Task: estimate the rev-vdW-DF2 result for ε-FeSi in P2₁3.
Answer: volume per atom 11 Å3/atom

Q: What does DFT-r2SCAN give for CuAlTe2 in I-42d?
A: The volume per atom is 27 Å3/atom.

Q: What does AM05 give for the Co-Ti-Ga compound Co₂TiGa in Fm-3m?
A: The volume per atom is 12 Å3/atom.
In the lab, Co2TiGa (Fm-3m) shows a volume of 12.47 Å³/atom (diffraction).

Task: estimate the DFT (LDA) result for alpha-Ta₅Si₃.
Answer: volume per atom 15 Å3/atom
Measurements on Ta5Si3 (I4/mcm) find a volume of 15.44 Å³/atom (diffraction).

Q: What does B3LYP give for Ba₂B₆O₉(OH)₄ in P2₁?
A: The volume per atom is 10 Å3/atom.
In the lab, it shows a volume of 9.86 Å³/atom (296 K, diffraction).

Q: What does PBE+D3 give for the zinc telluride ZnTe?
A: The volume per atom is 28 Å3/atom.
When it is measured, the volume is 28.22 Å³/atom (diffraction).

Task: estimate the DFT-r2SCAN result for roquesite (CuInS₂).
Answer: volume per atom 21 Å3/atom
In experiments on it, the volume is 21.04 Å³/atom (diffraction).

Q: What does DFT-PBEsol give for cubic CoO in Fm-3m?
A: The volume per atom is 9 Å3/atom.
Experiment gives CoO (Fm-3m) a volume of 9.71 Å³/atom (diffraction).

Q: What does PBEsol, at 300 K with vibrations, on the crystal relaxed again in that give for Zr₂InC MAX phase?
A: The volume per atom is 18 Å3/atom.

Task: estimate the DFT-r2SCAN result for Eu in Im-3m.
Answer: volume per atom 43 Å3/atom

Q: What does rev-vdW-DF2 give for Nb3Se5Cl7 in P21/m?
A: The volume per atom is 25 Å3/atom.
Experimentally, it has a volume of 24.81 Å³/atom (diffraction).

Task: estimate the B3LYP result for chalcopyrite LiGaTe₂ in I-42d.
Answer: volume per atom 31 Å3/atom